Crystal & Symmetry & Case & Method & Result & experiment \\
\hline
L10 NiFe & - & -1.5% biaxial strain parallel to (100) & PBEsol & lattice parameter c 3.480 Å; theoretical density 9.034 g/cm³; average distance from each atom to its closest neighbor 2.430 Å; shortest Ni nearest-neighbour distance 2.430 Å; maximum distance from Ni to its first-shell neighbors 2.489 Å; lattice strain Δd/d$_{0}$ of the (100) planes 0.901 % & unstrained NiFe (P4/mmm): a = 2.533, c = 3.582 Å (diffraction); unstrained NiFe (tetrataenite, P4/mmm): density 8.275 g/cm³ (calculated from cell) \\
ZrSi$_{5}$N$_{8}$ & I$\bar{4}$, No. 82 & -1.5% biaxial strain parallel to (001) & GFN1-xTB (tight binding) & computed band gap 1.83 eV & - \\
Au$_{3}$PdSn$_{4}$ & P2/m, No. 10 & under uniaxial strain of +2% in the [100] direction & PBE & cell volume per atom 23.1 Å³/atom & - \\
HgMgSe2 & P3m1 & P3m1 order with 25% unlike pairs & r2SCAN & enthalpy of formation -0.84 eV atom⁻¹ & - \\